Calculated properties

1. Ga3AlO6 (Cm): DFT (PBE) theoretical minimum direct band gap 2.473 eV; vs observed: Al0.5Ga1.5O3 (alloy, monoclinic beta, C2/m): band gap 5.15 eV (film, XPS energy loss onset)
2. InAl5As6 (P31m): HSE06@PBE theoretical minimum direct band gap 2.045 eV
3. NaGaO2 (R-3m): GLLB-SC theoretical minimum direct band gap 6.236 eV
4. SrBrI, nanosheet: HSEsol theoretical minimum direct band gap 5.516 eV